First-principles data

Task: estimate the WC result for GaBP$_{2}$ in P3m1, trigonal (uniaxially strained by +2% along [0001], zero transverse strain).
Answer: theoretical minimum direct band gap 0.991 eV

Q: What does GGA-PBE give for Al2O3 in R-3 (+0.8% biaxial strain in the (0001) plane)?
A: The theoretical minimum direct band gap is 5.618 eV.
When unstrained Al2O3 (α, R-3c) is measured, the band gap is 8.7 eV (single crystal).

Q: What does GGA-PBEsol give for BaCuTeF in P4/nmm, tetragonal?
A: The theoretical minimum direct band gap is 0.858 eV.
In the lab, BaCuTeF (P4/nmm) shows a band gap of 2.3 eV.

Q: What does PBE0@PBE give for Mg2SnSiN4 in C2 (+3.6% biaxial strain in the (001) plane)?
A: The theoretical minimum direct band gap is 3.736 eV.

Q: What does HSEsol give for ordered CdS$_{0.6}$Se$_{0.4}$ in R3m, rhombohedral ((0001) plane strained biaxially by +2%)?
A: The theoretical minimum direct band gap is 1.594 eV.

Task: estimate the HSE06@PBE result for Sn$_{2}$PbSiO$_{8}$ in I$\bar{4}$m2, tetragonal.
Answer: theoretical minimum direct band gap 1.854 eV

Q: What does HSE give for rock-salt SrS in Fm$\bar{3}$m, cubic?
A: The theoretical minimum direct band gap is 3.955 eV.
Experimentally, it has a smallest direct gap of 4.83 eV (NaCl type, single crystal, 2 K, direct gap at X point).

Q: What does PBE+D3(BJ) give for ZrSSe in P3m1, trigonal (at the lattice parameters of SnSSe)?
A: The theoretical minimum direct band gap is 1.169 eV.

Q: What does HSE03 give for B2NP in R3m (+2% biaxial strain in the (0001) plane)?
A: The theoretical minimum direct band gap is 2.093 eV.

Q: What does LDA give for WSeTe in P6$_{3}$mc, hexagonal?
A: The theoretical minimum direct band gap is 1.368 eV.

Task: estimate the HSE06@PBE result for Sr2ZrSnO6 in P4/mbm.
Answer: theoretical minimum direct band gap 4.666 eV

Task: estimate the GGA-PBE result for a freestanding sheet of GeBi$_{2}$SeTe$_{3}$.
Answer: theoretical minimum direct band gap 0.541 eV

Task: estimate the GGA-PBE result for ordered In$_{0.5}$Ga$_{1.5}$O$_{3}$ in Cm, monoclinic ((010) plane strained biaxially by +0.5%).
Answer: theoretical minimum direct band gap 1.826 eV
Measurements on In0.5Ga1.5O3 (alloy, monoclinic beta-Ga2O3 type (dominant), C2/m) find a band gap of 4.55 eV (film).

Q: What does HSE06@PBE give for SnHfS$_{4}$ in P3m1, trigonal?
A: The theoretical minimum direct band gap is 2.509 eV.

Task: estimate the HSE06@PBE result for Si$_{2}$N$_{2}$O in Cmc2$_{1}$, orthorhombic ((001) plane strained biaxially by +2.4%).
Answer: theoretical minimum direct band gap 6.166 eV

Q: What does PBE+U give for BaPbZr$_{2}$O$_{6}$ in Pmm2, orthorhombic?
A: The theoretical minimum direct band gap is 3.431 eV.

Task: estimate the HSE06@PBE result for Ca3F2Br4 in I4/mmm.
Answer: theoretical minimum direct band gap 5.311 eV

Q: What does LDA give for LiBiV$_{4}$O$_{12}$ in P$\bar{1}$, triclinic (pressure: 5 GPa)?
A: The theoretical minimum direct band gap is 1.329 eV.

Q: What does WC give for Al$_{3}$As$_{2}$Sb in P3m1, trigonal ((0001) plane strained biaxially by -1%)?
A: The theoretical minimum direct band gap is 0.408 eV.

Task: estimate the GGA-PBEsol result for ordered AlAs$_{0.5}$Sb$_{0.5}$ in R3m, rhombohedral (uniaxially strained by +3% along [11$\bar{2}$0]) (remark: doubtful: the gap is so narrow that the bands may be crossed or inverted).
Answer: theoretical minimum direct band gap 0.136 eV

Q: What does TPSS give for a freestanding sheet of Bi$_{2}$S$_{3}$?
A: The theoretical minimum direct band gap is 1.717 eV.

Task: estimate the GW (G0W0@PBE) result for ordered Ti$_{0.75}$Zr$_{0.25}$O$_{2}$ in P$\bar{4}$m2, tetragonal.
Answer: theoretical minimum direct band gap 3.780 eV

Q: What does PBE+D3(BJ) give for MoSeTe in P63mc (+1.6% biaxial strain in the (0001) plane, other dimensions held)?
A: The theoretical minimum direct band gap is 1.159 eV.

Task: estimate the GGA-PBEsol result for 3C-SiC in F$\bar{4}$3m, cubic.
Answer: theoretical minimum direct band gap 4.444 eV
Measurements on it find a smallest direct gap of 6.0 eV (cubic, 300 K).